| Compound | Symmetry | Case | lab value | Method | Remark | Result |
|---|---|---|---|---|---|---|
| As<sub>3</sub>PO<sub>4</sub>F<sub>4</sub> | P1 | - | - | rVV10 | - | mean P–neighbor distance (3 nearest neighbors) 1.656 Å |
| Ti<sub>2</sub>TaNi | P4/mmm | - | - | PBEsol | doubtful: it relaxed to a cell whose proportions differ from the given one's by over 8% | C<sub>13</sub> 161.6 GPa; C<sub>33</sub> 158.6 GPa; C<sub>44</sub> 81.49 GPa; polycrystalline Poisson's ratio ν (Hill average) 0.397; longitudinal acoustic velocity (polycrystalline average) 4.782 km/s; speed of sound (shear waves, polycrystal) 1.973 km/s |
| CoNi<sub>2</sub>Ga<sub>3</sub> | P4/mmm | 8 GPa | - | SevenNet-0 (machine-learned potential) | - | frequency of the lowest Γ-point optical mode (negative values denote imaginary frequencies) 106.4 cm^-1 |
| In<sub>4</sub>Ga<sub>2</sub>As<sub>3</sub>Sb<sub>3</sub> | P3m1 | - | - | r2SCAN | - | a 4.381 Å; lattice constant c 21.59 Å; calculated density 5.502 g cm⁻³; average nearest-neighbor distance 2.641 Å |
| PdNb<sub>2</sub>S<sub>4</sub>Te<sub>2</sub> | C2/m | - | - | rVV10 | - | E<sub>f</sub> -0.76 eV/atom |
| YCuOTe | P4/nmm | - | - | r2SCAN | without LO-TO splitting | maximum zone-center phonon frequency (no LO-TO splitting) 491 cm^-1 |
| B<sub>7</sub>NP<sub>6</sub> | I-4m2 | - | - | mBJ | - | theoretical smallest direct gap 1.362 eV |
| ZnTa2O6 | C2 | - | ZnTa2O6 (Pbcn): volume = 11.32 Å³/atom (diffraction) | WC | - | volume per atom 12.3 Å3/atom |
| wurtzite ZnO | - | [1-100] axis strained uniaxially by -1% | unstrained ZnO (P63mc): band gap = 3.37 eV (300 K) | PBEsol | - | theoretical E<sub>g</sub> 0.68 eV |
| chalcopyrite CuGaSe<sub>2</sub> | - | biaxially strained by +1% in the (100) plane, cell otherwise fixed | unstrained CuGaSe2 (chalcopyrite, I-42d): band gap = 1.67 eV | HSE06 | - | theoretical smallest direct gap 1.283 eV; E<sub>strain</sub> 1.988 meV atom⁻¹; mean in-plane stress (negative in compression) 1.389 GPa |
| Pb<sub>2</sub>Hg<sub>2</sub>Se<sub>3</sub>Te | R3m | - | - | PET-OMAD-S (machine-learned potential) | without LO-TO splitting | maximum zone-center phonon frequency (no LO-TO splitting) 169 cm^-1 |
| PdSi<sub>2</sub> | Fm-3m | - | - | HSE06 | - | theoretical E<sub>g</sub> 0.00 eV |
| CaCuF<sub>6</sub> | R-3 | - | - | MS1 | - | net spin moment 0.12 μ_B/atom |
| ZrPtS<sub>3</sub>Te | P3m1 | at the lattice parameters of ZrHfS<sub>3</sub>Te | - | r2SCAN+rVV10 | - | DOS within ~0.2 eV of E<sub>F</sub> 0.245 states/eV per atom |
| SrNiCu<sub>2</sub> | R-3m | - | - | HSE06 | - | DOS within ~0.2 eV of E<sub>F</sub> 0.345 states/eV per atom; Fermi-surface average of v<sub>F</sub> 6.731 10⁵ m/s |
| MgZr<sub>3</sub>Pt<sub>2</sub>AuAl<sub>2</sub> | Amm2 | - | - | WC | - | DOS within ~0.2 eV of E<sub>F</sub> 0.408 states/eV per atom |